Computed values

At the r²SCAN level, MgNiP in I41md shows a cell volume per atom of 14.9 Å3/atom.

At the r²SCAN level, Mn6Pt9Ga4 in C2/m shows a cell volume per atom of 15.2 Å3/atom.

At the r²SCAN level, InCrO3 in Pnma shows a calculated bandgap of 1.62 eV.

In the lab, Sc3SnB (Pm-3m) shows a volume of 19.10 Å³/atom (diffraction). At the GGA-PBE level, Sc3SnB in Pm-3m shows a cell volume per atom of 20.2 Å3/atom.

At the the Hubbard-I limit (on PBEsol, with multiplets scaled to measurement) level, LaEuO3 in P3m1 shows a f-ion valence in the Hubbard-I approximation of 3 and a Hubbard-I excitation energy for fⁿ → fⁿ⁺¹ + valence-band hole of 3.0 eV.

At the r²SCAN level, YbAuAs in P63/mmc shows a crystal density of 11.36 g/cc, a ΔE vs. competing phases of -30 meV/atom, a cohesion energy of 3.75 eV per atom and an electronic DOS g(EF) of 0.14 per eV per atom.

According to r2SCAN+U, Pb2FeTaO6 in P4/mmm has a ΔEf of -2.11 eV per atom.

According to r²SCAN, ThNi2B2 in C2/c has a cell volume per atom of 12.8 Å3/atom.